With DFT (r2SCAN), we obtain for LaZn2Al4 (Cmmm) a stiffness coefficient c44 of 60.1 GPa, a stiffness coefficient c55 of 48.6 GPa and a stiffness coefficient c66 of 56.2 GPa.

Calculations on D022 NbGa3 with DFT (r2SCAN) yield an E_form of -0.35 eV atom⁻¹.

With DFT (r2SCAN), we obtain for As1 La4 Sn2 (I-42d) a Sn 5p electron count per atom (filled states) of 3.0, a Sn 5p-band center vs. EF (occupied states) of -1.58 eV, an As 4s electron count per atom (filled states) of 1.5, an As 4s-band center vs. EF (occupied states) of -10.56 eV, an As 4p electron count per atom (filled states) of 3.8 and an As 4p-band center vs. EF (occupied states) of -2.68 eV.

With DFT (r2SCAN), we obtain for Au1 Cr1 S2 (R-3m) a net spin moment of 0.00 μB/atom.

Calculations on O3 Sb2 (C2/m) with r2SCAN+rVV10 yield an electron effective mass of 0.46 m0.

With r2SCAN+U+rVV10, we obtain for Ba1 Cl4 Cr1 (C2/m) an energy above the hull (EAH) of 57 meV atom⁻¹ and a density ρ of 3.20 g/cm^3.

With DFT (r2SCAN), we obtain for Ag6 Ba1 Ca5 (Cmmm) a bandwidth of hyperbolic dispersion of 0.00 eV and a mean imaginary dielectric constant ε₂ due to interband transitions at wavelengths of 800 to 2500 nm of 14.

With r2SCAN+U, we obtain for F6 K2 Mg1 Mn1 (Fm-3m) an electron effective mass of 0.54 m0.

With hybrid DFT (HSE06), we obtain for I1 Rh1 Te1 (P21/m) a calculated Eg of 1.13 eV.

Calculations on Cu3 Pd2 Sc1 (C2/c) with DFT (r2SCAN) yield a reflectance at 450 nm of 50 %, a reflectance at 550 nm of 52 %, a reflectance at 633 nm of 51 % and a reflectance at 650 nm of 51 %.

Calculations on Au2 Cu3 Si1 (Cm) with DFT (r2SCAN) yield a bulk modulus B of 139 GPa.

With r2SCAN+rVV10, we obtain for Cs3Tl2NpSe6 (C2/m) a μ0M of 0.099 T and a P(EF) of 12 %.

With r2SCAN+U, we obtain for Cr1 Cu1 Fe1 O4 (P4122) a linear pressure coefficient of Eg of 9.0 meV/GPa, a calculated bandgap volume deformation potential αV of -1.53 eV, a calculated V(∂Eg^dir/∂V) of -1.38 eV, a logarithmic derivative of the magnetic moment with respect to volume of 0.10 and a modulus of hydrostatic compression of 170 GPa.

Calculations on La3 N1 Te3 (C2/m) with r2SCAN+rVV10 yield a calculated direct gap Eg^dir of 1.62 eV and a bandgap calculated with spin–orbit coupling (SOC) of 1.36 eV.

With DFT (r2SCAN), we obtain for Li6 O7 Si2 (P-421m) an elastic shear modulus of 60.7 GPa, a modulus of elasticity of 148 GPa, a Poisson's ratio σ of 0.22, a density ρ of 2.44 g/cm^3, a modulus of hydrostatic compression of 86.1 GPa and an AU of 0.38.

Calculations on Al3 Mn1 S8 Zn2 (R-3m) with DFT (r2SCAN) yield an EFG tensor eigenvalue Vzz for Zn of -0.37 ×10²¹ V/m², an EFG asymmetry (Zn) of 0.00, a modulus of the zinc nuclear quadrupole coupling e²Qq/h of 1.08 MHz, a highest NQR transition frequency for Zn of 0.325 MHz, an EFG tensor eigenvalue Vzz for Mn of -0.07 ×10²¹ V/m² and an EFG asymmetry (Mn) of 0.00.

With DFT (r2SCAN), we obtain for Ga2 Mg1 Sn2 (P4/mbm) an interband contribution to ε2 at 0.5 eV of 187, an interband contribution to ε2 at 0.75 eV of 120, an interband contribution to ε2 at 1 eV of 73, an interband contribution to ε2 at 1.25 eV of 51, an interband contribution to ε2 at 1.5 eV of 46 and an interband contribution to ε2 at 2 eV of 28.

Calculations on Al3 Th1 (P63/mmc) with DFT (r2SCAN) yield a stiffness coefficient c11 of 128 GPa, a stiffness coefficient c12 of 74.2 GPa, a stiffness coefficient c13 of 59.3 GPa, a stiffness coefficient c33 of 164 GPa and a stiffness coefficient c44 of 77.2 GPa.

With r2SCAN+rVV10, we obtain for C15H13N3O2 (P-1) an avg. Bader charge (C) of 0.34 e, an avg. Bader charge (H) of 0.09 e, an avg. Bader charge (O) of -1.21 e and an avg. Bader charge (N) of -1.29 e.

Calculations on Cl3 Co1 Cs1 (P63/mmc) with r2SCAN+U+rVV10 yield a net spin moment of 0.00 μB/atom.

Calculations on γ-Y2Si2O7 with GW (G0W0@r2SCAN) yield a calculated direct gap Eg^dir of 7.86 eV, a Z_VBM of 0.79, a renormalisation factor Z at the conduction-band minimum of 0.86, a bandgap calculated with spin–orbit coupling (SOC) of 7.77 eV and a calculated smallest direct gap including spin–orbit coupling (SOC) of 7.86 eV.

With DFT (r2SCAN), we obtain for Al1 Pd6 Pt1 (P4/mmm) a Fermi-level DOS projected onto Pd 4d orbitals (per eV per Pd atom) of 1.18, a Fermi-level DOS projected onto Pt 5d orbitals (per eV per Pt atom) of 1.55 and a Fermi-level DOS projected onto Al 3p orbitals (per eV per Al atom) of 0.18.

Calculations on half-Heusler ZrCoSb (F-43m) with DFT (r2SCAN) yield an elastic shear modulus of 86.2 GPa, a modulus of elasticity of 216 GPa, a Poisson's ratio σ of 0.25, a density ρ of 8.10 g/cm^3, a modulus of hydrostatic compression of 146 GPa and an AU of 0.21. As measured, it has a Young's modulus of 207 GPa (sound velocities) and a bulk modulus of 135 GPa.

With DFT (r2SCAN), we obtain for Au12 Ca2 Zn5 (R-3m) an avg. Bader charge (Ca) of 1.52 e, an avg. Bader charge (Au) of -0.46 e and an avg. Bader charge (Zn) of 0.49 e.